Calculated properties

1. Ba2Pt2Au2BiAsSn2 (Pm): PBEsol volume 24.1 Å³/atom
2. FeCo5Mg2 (I4/mmm): MACE-MPA-0 (machine-learned potential) shear modulus (Hill average) 56.14 GPa, Young's modulus (Hill average) 146.9 GPa, elastic constant C11 234.2 GPa, elastic constant C12 49.08 GPa, elastic constant C13 115.8 GPa, elastic constant C33 134.3 GPa
3. NbIr2Rh (Cmcm): PBEsol density 16.63 g/cm³, mean distance to the nearest neighbour 2.713 Å, lattice constant a 5.507 Å, lattice constant b 9.519 Å, lattice constant c 4.421 Å, mean distance from the Rh site to its 12 nearest neighbours 2.734 Å
4. ordered Mg0.5Cd0.5S (Amm2): r2SCAN elastic Debye temperature 192.3 K
5. In2SeS (P-3m1): PET-OMAD-S+D3(BJ) (machine-learned potential) lowest optical phonon at the zone centre (negative if imaginary) 23.49 cm⁻¹
6. Mo2WSi3C6 (P3m1): LAK calculated band gap 0.00 eV
7. InPd2Hf (P4/mmm), +1.6% biaxial strain in (001), no Poisson relaxation: MACE-MPA-0 (machine-learned potential) (remark: without LO-TO splitting) top optical phonon 145 cm-1
8. Rb2SnBr2I2 (I4/mmm): r2SCAN hole mass (harmonic mean over directions) 0.166 m_e, shear modulus (Hill average) 6.19 GPa, Young's modulus (Hill average) 16.30 GPa, elastic constant C11 37.28 GPa, elastic constant C12 5.07 GPa
9. TiMo2TaSe8 (P-6m2), on the lattice of TiMo2TaS8: HSE06 calculated band gap 0.00 eV
10. ZnCuRuSr (R3m): PET-OMat-S (machine-learned potential) bulk modulus 56 GPa
11. PdZrSc2 (P4/mmm): r2SCAN lattice constant a 3.320 Å, lattice constant c 7.551 Å, density 5.736 g/cm³, mean distance to the nearest neighbour 2.932 Å, shortest distance from Zr to its first shell of neighbours 3.197 Å, longest distance from Zr to its first shell of neighbours 3.320 Å
12. MoNb2O8 (Cmm2), P = 2.5 GPa: GLLB-SC (remark: doubtful: the result may have an error that comes from the set-up or the analysis) mean electron mass 1.96 m_e
13. YSr2O3 (P-3m1), P3m1-type order, 33% pairs of dissimilar atoms: HISS+SOC density of states within about 0.4 eV of the Fermi level 0.203 states/eV per atom, energy relative to the P-3m1 order with 33% unlike pairs 0.000 meV/atom
14. Al2Rh4MnCr (P4/mmm): HSE06 energy of formation -0.90 eV/atom
15. C40H60N2O6 (P-1): rVV10 lattice constant b 10.66 Å, lattice constant c 16.45 Å, density 1.292 g/cm³, mean distance to the nearest neighbour 1.129 Å, shortest distance from N to its first shell of neighbours 1.368 Å, longest distance from N to its first shell of neighbours 1.476 Å; vs lab value: a = 5.097, b = 10.746, c = 16.604 Å (single crystal, 120 K, single-crystal X-ray diffraction, on the paper's own axes)
16. Ga3PdAgRhY3 (P-6): rev-vdW-DF2 density of states within about 0.2 eV of the Fermi level 0.808 states/eV per atom